Computed values

formula  space group  measured  functional  remark  transverse wave speed c<sub>T</sub> in a polycrystalline solid [km s⁻¹]  Debye temperature (elastic) [K]
Mn6Te5S  R32  -  PBEsol  not the ground state  2.030  247.9
NiGe (nickel germanide)  Pm-3m  -  PBEsol  -  1.381  201.5
SrAg2SnS3Se  P21  -  SevenNet-0 (machine-learned potential)  -  1.412  160.5
ScBiSe<sub>3</sub>  P2<sub>1</sub>/m  -  PBEsol  -  1.533  169.4
Ti (titanium)  Fm-3m  Ti (P63/mmc): transverse speed of sound 3.125 km/s (polycrystal, 295 K); Ti (α, P63/mmc): Debye temperature 420 K (calorimetric)  HSE06  -  3.532  453.4
Al<sub>4</sub>NP<sub>2</sub>As  Pm  -  r2SCAN  -  4.328  547.4
EuNi<sub>2</sub>Ga  P6<sub>3</sub>/mmc  -  r2SCAN  -  2.092  264.6
Cu2ZnSiSSe3  Cc  -  PET-OMAD-S (machine-learned potential)  -  2.440  300.3